Stillinger-Weber (force field) run on Zn3HgS4 (P3m1) finished: volume = 21.1 Å3/atom
BLYP+U run on WO3 (Pm-3m) finished: volume = 14.4 Å3/atom [expt.: WO3 (P21/c): volume = 13.24 Å³/atom (diffraction)]
PET-MAD-S 1.6 (machine-learned potential) run on Föppl-structure LiO, -0.5% uniaxial strain along [11-20] finished: volume = 7.9 Å3/atom [expt.: unstrained LiO (P63/mmc): volume = 8.37 Å³/atom (diffraction)]
PET-MAD-S 1.6+D3(BJ) (machine-learned potential) run on CuBiSeCl2 (Cmcm) finished: volume = 22.4 Å3/atom
MACE-MPA-0 (machine-learned potential) run on FeNbO4 (Cmmm) (remark: not the ground state) finished: volume = 11.5 Å3/atom [expt.: FeNbO4 (P2/c): volume = 10.82 Å³/atom (diffraction)]
revPBE run on ordered PtIn1.5Ga0.5 (P-4m2), at 1.5 GPa finished: volume = 21.9 Å3/atom
PET-MAD-S 1.6 (machine-learned potential) run on TaBiC2 (P3m1) finished: volume = 17.9 Å3/atom
PET-OMat-S (machine-learned potential) run on MnCd2Te3 (Cm), +3% uniaxial strain along [010] finished: volume = 35.1 Å3/atom
DFT-r2SCAN run on Mg6CuSb (Amm2) finished: volume = 21.3 Å3/atom
DFT-PBE run on CuMg2PAs (P3m1) finished: volume = 18.7 Å3/atom
DFT (LDA) run on tetragonal BiOCl (P4/nmm), at 6 GPa finished: volume = 16.5 Å3/atom [expt.: BiOCl (P4/nmm) at ambient pressure: volume = 18.52 Å³/atom (diffraction)]
DFT-r2SCAN run on Pt3GeSi (Cmcm), -1% biaxial strain in the (001) plane finished: volume = 15.4 Å3/atom
revPBE run on RbAu (Pm-3m), -1.5% biaxial strain in the (001) plane finished: volume = 35.8 Å3/atom [expt.: unstrained RbAu (Pm-3m): volume = 34.64 Å³/atom (diffraction)]
PET-OMat-S (machine-learned potential) run on open-framework Si (Si24) (Cmcm) finished: volume = 22.0 Å3/atom [expt.: Si (Fd-3m): volume = 20.02 Å³/atom (298 K, diffraction)]
AM05 run on L11 PtCu (R-3m) finished: volume = 13.3 Å3/atom
DFT-PBEsol run on MnRhNiSn (F-43m) finished: volume = 14.2 Å3/atom
EAM (force field) run on Ni2PtCo2 (R3m), +1.2% biaxial strain in the (0001) plane finished: volume = 12.0 Å3/atom
SCAN run on OsMnTi2 (Fm-3m), at 4.5 GPa finished: volume = 13.5 Å3/atom
DFT-r2SCAN run on Sr3RbAsSe2 (P4/mmm), -1% biaxial strain in the (001) plane finished: volume = 36.5 Å3/atom
PET-MAD-S 1.6 (machine-learned potential) run on SnInAg2 (Cmmm), -1% biaxial strain in the (010) plane finished: volume = 20.7 Å3/atom
PET-OMat-S (machine-learned potential) run on Cd2Na5As3 (I4/mmm) finished: volume = 24.4 Å3/atom
PBE+U run on Ir2Cr2KO8 (C2/m) finished: volume = 12.5 Å3/atom
DFT-r2SCAN run on PbSb2O6-type CaSb2O6 (P-31m) finished: volume = 13.4 Å3/atom [expt.: volume = 13.27 Å³/atom (294 K, diffraction)]
SevenNet-l3i5 (machine-learned potential) run on Pb2ZrNbO6 (P4/mmm), at 8 GPa finished: volume = 13.8 Å3/atom